Crystal  Space group  Method  Bulk elastic modulus [GPa]  measured
Sc6Cu4AlIn  I4/mmm  PET-OMAD-S (machine-learned potential)  83  -
Al4 As1 N1 P2  P-4m2  LDA  100  -
H6 K2 Zr1  P-62m  PET-OMat-S+D3(BJ) (machine-learned potential)  39  -
In3 Sc2 Sr1  P4/mmm  PET-MAD-S 1.6 (machine-learned potential)  51  -
Ba2Zn4Al2SiGe  Amm2  PET-OMat-S (machine-learned potential)  49  -
Li1 Ni4 Sb1  C2/m  MACE-MPA-0 (machine-learned potential)  140  -
Hf2PtS6  P-3m1  rVV10  44  -
CdSc3C  Pm-3m  GGA-PBEsol  100  -
fcc Y  Fm-3m  GGA-PBEsol  42  Y (P63/mmc): bulk modulus 41 GPa (293 K, adiabatic)
Cd1 Mg1 O3 Zn1  R3m  SevenNet-l3i5+D3(BJ) (machine-learned potential)  116  -
ZnP2  Pna21  PET-OMat-S+D3(BJ) (machine-learned potential)  75  ZnP2 (P43212): bulk modulus 62.91 GPa (listed as experimental)
Al4PBiSb2  P-4m2  LDA  60  -
Hf1 Sn2 Ta5  P-4m2  PET-OMat-S (machine-learned potential)  159  -
C2 Si1 Ti2 W1  P6_3/mmc  PET-OMat-S (machine-learned potential)  207  -
Ru1 Zn6  Fm-3m  GGA-PBEsol  123  -
Ti3Cu2  I4/mmm  EAM (force field)  107  -
ordered Mg0.5Cd0.5SiSb1.5As0.5  P1  Hartree-Fock  56  -
InTaO4  Cmmm  r²SCAN  199  InTaO4 (P2/c): bulk modulus 179 GPa (powder, X-ray diffraction under pressure)
C1 Hf4 Mg2 N1  P-3m1  MACE-MPA-0 (machine-learned potential)  88  -
ScZrInGa  P4mm  GGA-PBEsol  93  -
C1 In1 Ta1 W1  P-6m2  GGA-PBEsol  193  -
Ge4 P4 Ru1  P1  GGA-PBEsol  114  -
ordered Mg0.2Zn0.8S0.4Se0.6  R3m  MACE-MPA-0 (machine-learned potential)  59  -
L12 TiNi3  Pm-3m  LDA  236  -
Au3 Zn1  Pm-3m  HSEsol  159  -
Mg2In  Pmmn  MACE-MPA-0 (machine-learned potential)  37  -
Ba1 Cd1 O2  R-3m  PET-OMAD-S (machine-learned potential)  95  -
C2 Nb2 W1  R3m  GGA-PBEsol  293  -
ordered SnPtS1.5Se2.5  Pm  r²SCAN+rVV10  35  -
Ca5 O6 Sr1  C2/m  PET-OMat-S (machine-learned potential)  98  -
Mo1 Ni1 Ti1  Fmmm  GGA-PBEsol  212  -
Ag2NiGeS4  I-4  PET-OMat-S (machine-learned potential)  60  -